According to r2SCAN+rVV10, Zr2Co (space group I4/mcm) has a formation enthalpy of -0.16 eV/atom. Measurements on Zr2Co (I4/mcm) find a formation enthalpy of -79.19 kJ/mol, or -0.2736 eV/atom (298 K, direct synthesis calorimetry).

At the r2SCAN level, Tl₄Al₃Ge₃O₁₂Cl (space group P-43n) shows a formation enthalpy of -2.05 eV/atom.

According to r2SCAN, ordered CuAs₁.₅P₀.₅ (space group P-1) has a formation enthalpy of -0.04 eV/atom.

According to r2SCAN+rVV10, TiOF₂ (space group Cc) has a formation enthalpy of -3.53 eV/atom.

At the r2SCAN+rVV10 level, NbSeCl (space group R3m) shows a formation enthalpy of -1.33 eV/atom.

At the r2SCAN level, MgB₈O₆ (space group C2/m) shows a formation enthalpy of -1.67 eV/atom.

According to r2SCAN, MoTc3AlB4 (space group Pmm2) has a formation enthalpy of -0.46 eV/atom.

According to HSE06+D3, BaCdBO₃ (space group R-3m) has a formation enthalpy of -2.32 eV/atom.

At the r2SCAN+rVV10 level, RbCuAu2 (space group P6/mmm) shows a formation enthalpy of -0.05 eV/atom.

According to r2SCAN, LuRhSn (space group P-62m) has a formation enthalpy of -0.92 eV/atom.

At the r2SCAN level, NiSi2AsP2 (space group Imm2) shows a formation enthalpy of -0.24 eV/atom.

At the r2SCAN+rVV10 level, K2Cu2PTe (space group Pmmn) shows a formation enthalpy of -0.49 eV/atom.

According to r2SCAN+rVV10, Sr₂AgPH₂ (space group P6₃/mmc) has a formation enthalpy of -0.74 eV/atom.

According to r2SCAN, alpha-CdSO₄ has a formation enthalpy of -1.53 eV/atom. In the lab, it shows a formation enthalpy of -933.5 kJ/mol (298 K).

According to r2SCAN+rVV10, PNS2 (space group C2) has a formation enthalpy of -0.10 eV/atom.

According to r2SCAN+rVV10, TeSeO₄ (space group Cmc2₁) has a formation enthalpy of -0.93 eV/atom.